First-principles data

crystal, space group, case, theory, remark, atomic volume [Å³/atom], measured
cubic Li3Cd, "Fm-3m, No. 225", -, PBE+D3, -, 17.4, -
orthorhombic FePO4, "Cmcm, No. 63", (001)-plane biaxial strain: +1%, PBE, -, 11.4, unstrained FePO4 (P3121): volume 13.94 Å³/atom (diffraction)
Ba3CrN3, P63/m, at 5 GPa, LDA, -, 20.0, -
rhombohedral CsKCl2, "R-3m, No. 166", (0001)-plane biaxial strain: +0.5%, PBE, -, 38.1, -
tetragonal BaMnSb2, "I4/mmm, No. 139", +1.5% axial strain in the [110] direction, SevenNet-0 (machine-learned potential), -, 31.2, unstrained BaMnSb2 (I4/mmm): volume 31.22 Å³/atom (diffraction)
InSnO3Br, Pmmm, +1.6% biaxial strain in the (001) plane, MACE-MPA-0 (machine-learned potential), -, 17.0, -
trigonal Cd2HgS3, "P3m1, No. 156", (0001)-plane biaxial strain: +1%, PBE, -, 26.7, -
Ga4Al2P3As3, Cm, +2% uniaxial strain along [010], GFN1-xTB (tight binding), -, 22.8, -
Ba2ZrTiO6, Pmm2, +0.5% biaxial strain in the (010) plane, rigid-ion Morse (force field), doubtful, 13.9, -
trigonal SnW2MoS8, "P3m1, No. 156", -1% axial strain in the [11-20] direction, GFN1-xTB (tight binding), doubtful: it relaxed to a cell whose proportions differ from the given one's by over 8%, 17.0, -
trigonal TaSnSe4, "P-3m1, No. 164", -, PBE+D3(BJ), -, 22.7, -
trigonal W4S3Se5, "P3m1, No. 156", -, PET-OMat-S+D3(BJ) (machine-learned potential), -, 19.0, -
NiO, Fm-3m, -2% biaxial strain in the (001) plane, MACE-MPA-0 (machine-learned potential), not the ground state, 9.3, unstrained NiO (Fm-3m): volume 9.11 Å³/atom (diffraction)
monoclinic Ag2CO3, -, (100)-plane biaxial strain: +1.5%, vdW-DF-C09, -, 12.2, unstrained Ag2CO3 (P21/m): volume 12.57 Å³/atom (diffraction)
Ti3PtSi4, Pm, -0.8% biaxial strain in the (001) plane, MACE-MPA-0 (machine-learned potential), -, 14.6, -
rhombohedral Li4Fe3CoO8, "R-3m, No. 166", +1% axial strain in the [0001] direction, PBEsol, -, 8.7, -
monoclinic W5Ge4Si6, "Cm, No. 8", (001)-plane biaxial strain: +2%, PBEsol, -, 14.4, -
cubic CsMgF3, "Pm-3m, No. 221", -, LDA, -, 13.8, -
trigonal In2HfMnSi2, "P-3m1, No. 164", -, SevenNet-0 (machine-learned potential), -, 18.5, -
trigonal SnSiGe2, "P3m1, No. 156", -, PET-MAD-S 1.6 (machine-learned potential), -, 25.0, -
trigonal Bi3Se2S, "P-3m1, No. 164", -, PBEsol, -, 26.0, -
trigonal Ca4Nb2O9, "P-3m1, No. 164", -, SevenNet-l3i5 (machine-learned potential), -, 14.7, -
tetragonal Pb2TiSnO6, "I4mm, No. 107", (001)-plane biaxial strain: -0.8%, MACE-MPA-0 (machine-learned potential), doubtful: it relaxed to a cell whose proportions differ from the given one's by over 8%, 14.9, -
rhombohedral Mg2PI, "R3m, No. 160", -, SevenNet-l3i5+D3(BJ) (machine-learned potential), -, 28.2, -
wurtzite ZnS, -, -, PBE, -, 20.2, volume 19.81 Å³/atom (diffraction)
tetragonal SrTiO3, "P4mm, No. 99", -, SevenNet-l3i5 (machine-learned potential), -, 12.4, SrTiO3 (Pm-3m): volume 11.85 Å³/atom (diffraction)
WMo, R3, -1.2% biaxial strain in the (10-10) plane, EAM (force field), -, 16.3, -
rhombohedral SrCdF4, "R-3m, No. 166", pressurized to 4 GPa, PBEsol, -, 13.9, -
Hf3V2N5, R-3m, -, PBE, -, 10.6, -
hexagonal Na2Nb3S6Te, "P-62m, No. 189", -, PET-OMAD-S (machine-learned potential), -, 20.4, -
hexagonal InGaS2, "P-6m2, No. 187", -2.25% axial strain in the [1-100] direction, PBE+D3(BJ), -, 23.6, -
La3BiO4Cl4, I4mm, -, PBE, -, 19.8, -